Calculated properties

[GGA-PBEsol] Pt5Rh3 (I4/mmm), +1% biaxial strain in the (001) plane: density of states within about 0.2 eV of the Fermi level = 1.762 states/eV per atom, energy relative to the unstrained cell = 3.128 meV/atom, mean in-plane stress, positive in tension = 3.401 GPa
[GGA-PBE] zinc-blende vanadium mononitride: density of states within about 0.2 eV of the Fermi level = 1.134 states/eV per atom, mean Fermi velocity = 2.340 10⁵ m/s, spin polarisation near the Fermi level = 64.02 %, largest spin moment on one atom = 0.899 μB
[GGA-PBE] monoclinic Sc5AlN6 (C2/m), +2% equibiaxial strain in (001): lattice constant a = 14.03 Å, lattice constant b = 3.216 Å, lattice constant c = 6.251 Å, density = 4.066 g/cm³, mean distance to the nearest neighbour = 2.222 Å, shortest distance from N to its first shell of neighbours = 2.185 Å
[MACE-MPA-0 (machine-learned potential)] rhombohedral Zr2Rh4AlSb (R-3m): volume = 16.8 Å³/atom
[GGA-PBEsol] rhombohedral SrCdF4 (R-3m): calculated smallest direct gap = 4.468 eV
[PBEsol+U] orthorhombic Ti3VO8 (C222) (remark: doubtful): density of states within about 0.4 eV of the Fermi level = 0.194 states/eV per atom, spin polarisation near the Fermi level = 99.96 %
[GGA-PBE] Pt8GeSi7 (Cm), +1% biaxial strain in the (010) plane: volume = 15.7 Å³/atom
[GGA-PBE] cubic strontium titanium oxide, -0.8% equibiaxial strain in (001): energy relative to the unstrained cell = 1.905 meV/atom, mean in-plane stress, positive in tension = -2.913 GPa
[rSCAN] CuFeBr4 (Cmmm): net magnetic moment = 0.79 μB/atom
[vdW-DF-cx] monoclinic Pt3NiGe2Si2 (Pm) (remark: doubtful: it includes the strain energy of another functional's geometry): formation energy = -0.54 eV/atom
[DFT-LDA] monoclinic Mo2S3Se (C2/m), +0.8% equibiaxial strain in (100): hole mass (harmonic mean over directions) = 0.722 m_e
[DFT-LDA] PbSe (Cmcm): energy relative to the Pm-3m structure = -158.4 meV/atom
[r²SCAN] FePt (R-3m): volume = 14.0 Å³/atom; vs experiment: FePt (P4/mmm): volume = 13.80 Å³/atom (diffraction)
[r²SCAN] WReO6 (P4/mmm), at 12 GPa: density of states within about 0.2 eV of the Fermi level = 0.153 states/eV per atom
[GGA-PBEsol] tetragonal Zr2Ag (I4/mmm): lattice constant a = 3.204 Å, lattice constant c = 12.02 Å, density = 7.815 g/cm³, mean distance to the nearest neighbour = 2.991 Å; vs experiment: a = 3.246, c = 12.004 Å (X-ray powder diffraction)
[PET-MAD-S 1.6 (machine-learned potential)] 2H-silicon carbide (P63mc), +2.4% equibiaxial strain in (10-10): energy relative to the unstrained cell = 18.12 meV/atom, mean in-plane stress, positive in tension = 11.38 GPa
[GGA-PBE] Th2Zn17-type Sm2Fe15Al2: formation energy = -0.06 eV/atom
[GGA-PBEsol] monoclinic Si5Ge2Sn3 (Cm), +3% equibiaxial strain in (001): volume = 25.1 Å³/atom
[GGA-PBE] trigonal Ta3Mo3C4 (P3m1), +0.8% equibiaxial strain in (0001): strain normal to the (0001) plane = -0.591 %
[GGA-PBE] tetragonal Co2CuAl (P4/mmm): lowest optical phonon at the zone centre (negative if imaginary) = 194.0 cm⁻¹
[PET-MAD-S 1.6 (machine-learned potential)] MgZn2S2Se (Imm2): bulk modulus = 64 GPa
[PET-OMat-S (machine-learned potential)] Ge3Si (P-4m2), -1% uniaxial strain along [001]: volume = 22.7 Å³/atom
[DFT-LDA] rhombohedral indium monotelluride (InTe) (R3m): energy relative to the P63/mmc structure = -2.85 meV/atom
[r²SCAN] cubic Ag2CoBi (Fm-3m): net magnetic moment = 0.50 μB/atom
[GFN1-xTB (tight binding)] cubic SnSi3C4 (P-43m), +1% equibiaxial strain in (111): mean electron effective mass = 0.54 m_e
[PET-OMAD-S (machine-learned potential)] D022 niobium trialuminide, under 3 GPa pressure: volume = 15.3 Å³/atom
[PET-OMat-S (machine-learned potential)] Pb2ZrTiO6 (I4/m), +2% biaxial strain in the (110) plane: energy relative to the unstrained cell = 9.701 meV/atom, mean in-plane stress, positive in tension = 5.529 GPa
[PET-OMat-S (machine-learned potential)] orthorhombic Ru11Pt (Pmm2), +0.75% [100] uniaxial strain: energy relative to the unstrained cell = 1.043 meV/atom, uniaxial stress, positive in tension = 3.168 GPa
[TPSS] YNbO4 (Imm2) (remark: doubtful: it includes the strain energy of another functional's geometry): formation energy = -2.97 eV/atom
[AM05] Zr2P2ClBr, two-dimensional structure, in-plane εxx = εyy = +1%: energy relative to the unstrained cell = 0.869 meV/atom, mean in-plane stress, positive in tension = 0.656 N/m
[GGA-PBE] hexagonal TiSiC2 (P63mc): hole mass (harmonic mean over directions) = 1.716 m_e
[r²SCAN] trigonal SnGeSi (P3m1): formation energy = 0.10 eV/atom